Calculated properties

r2SCAN gives a Ba3ZnO4(0001) slab (R-3c) a valence band maximum below the vacuum level of 3.24 eV. diffusion Monte Carlo on cohesion (with LDA's fixed nodes, against r²SCAN) gives orthorhombic NaClO4 a change in cohesive energy on going from DFT to diffusion QMC of -0.15 eV atom⁻¹. r²SCAN+rVV10 predicts that Ca3BiP (Pm-3m) has a mean atomic volume of 31.2 A^3/atom. r2SCAN gives CaAg2Cd9 (I4_1/amd) a mean atomic volume of 21.9 A^3/atom. r²SCAN+rVV10 gives the (0001) surface of SiAsSe3 (R-3) a specific surface energy of 0.12 J m⁻². r2SCAN predicts that ErPdGa5 (P4/mmm) (remark: 4f moments left out) has a magnetization M of 0.00 μB per atom. r2SCAN predicts that LuNiC2 (Cm) has a bulk modulus B of 176 GPa. r2SCAN predicts that TmCoGa3 (Pnma) (remark: 4f moments left out; the magnetic order is undecided) has a magnetization M of 0.00 μB per atom. r2SCAN predicts that CsHg8 (I4/mmm) has a formation energy per atom of -0.13 eV atom⁻¹. r2SCAN gives KSc2F7 (Cmmm) a magnetization M of 0.00 μB per atom. r2SCAN gives TiW7 (Im-3m) a bulk modulus B of 295 GPa. PBEsol gives LaNbSi (P4/nmm) a formation energy per atom of -0.57 eV atom⁻¹. r2SCAN predicts that the (101) surface of ScHf5N5 (C2/m) has a WF of 2.59 eV. HSEsol gives zinc-blende CdS (F-43m) a formation energy per atom of -0.76 eV atom⁻¹. Experiment gives CdS (F-43m) a formation enthalpy of -148 kJ/mol (give or take 0.022, at 298 K, by oxide melt solution calorimetry). r²SCAN+rVV10 predicts that HfMoSb4 (Cm) has a magnetization M of 0.00 μB per atom. r²SCAN+rVV10 predicts that NaScCl4 (Pbcn) has a formation energy per atom of -2.39 eV atom⁻¹. r2SCAN predicts that GdNiSi2 (Cmcm) has a ρ_calc of 6.90 g/cm^3, a formation energy ΔEcp relative to the most competing phases of -33 meV/atom, a cohesive energy of the solid of 5.35 eV atom⁻¹ and an electronic DOS g(EF) of 0.35 per eV per atom. PBEsol+DMFT at 600 K, paramagnetic gives CaVSi2O6 (C2/c) a largest DMFT instantaneous on-site magnetic moment (z component) of 3.01 μB, a largest long-lived local moment along one axis in paramagnetic DMFT of 2.94 μB and a paramagnetic DFT+DMFT gap of 2.98 eV. HSE06 gives Zn3In2O6 (P1) a computed VBM–CBM gap of 2.43 eV. In the lab, Zn3In2O6 (lamellar, wurtzite-type ZnO slabs interspersed with InO3 lamella, R-3m) shows a band gap of 2.6 eV. r2SCAN gives MnNi2 (I4_1/amd) a shear modulus of 85 GPa and a Young modulus of 220 GPa. HSE06+D3 predicts that Sn4GeTe4Se (R3m) has a formation energy per atom of -0.28 eV atom⁻¹. the RPA on formation and cohesion (on r²SCAN's orbitals) predicts that ZrAs2 (Pnma) (remark: from hcp Zr) has a formation energy in the random phase approximation of -0.93 eV atom⁻¹. r2SCAN predicts that Mg3Rh3Ge (R-3m) (remark: the crystal is unstable) has a reaction energy for release of solid Mg of 0.02 eV per Mg atom. r²SCAN+U gives CaMnSi2O6 (C2/c) a maximum local magnetic moment of 4.22 μB, a magnetic polarization J of 0.00 T and a min(E_non-FM) − EFM of -9 meV per magnetic atom. PBEsol gives MgCr2O4 (Fd-3m) a formation energy per atom of -2.24 eV atom⁻¹. In experiments on it, the formation enthalpy is -1771.1 kJ/mol (spinel, 298 K). r2SCAN predicts that ThNi5 (P6/mmm) has a bulk modulus B of 173 GPa. r²SCAN+rVV10 predicts that Tl2SnAs2S6 (P-3) has a shear modulus of 19 GPa and a Young modulus of 48 GPa. r²SCAN+rVV10 gives Ca5Bi2Te2S6 (P-3m1) a mean atomic volume of 25.9 A^3/atom. r2SCAN predicts that Ti2NbB4 (Immm) has a formation energy per atom of -0.95 eV atom⁻¹. r2SCAN predicts that CeCr2Si2C (P4/mmm) (no spin) has a mean atomic volume of 13.8 A^3/atom. In the lab, CeCr2Si2C (P4/mmm) shows a volume of 14.20 Å³/atom (diffraction). PBEsol+DMFT at 600 K predicts that Na2Ti4O9 (C2/m) has a magnetic-ion contribution to the states at the poorer edge of the DMFT gap (0 if there is no gap or a wide band sets it) of 0.00 %. r2SCAN predicts that ScHf4NbSi4 (Pm) has a computed VBM–CBM gap of 0.00 eV.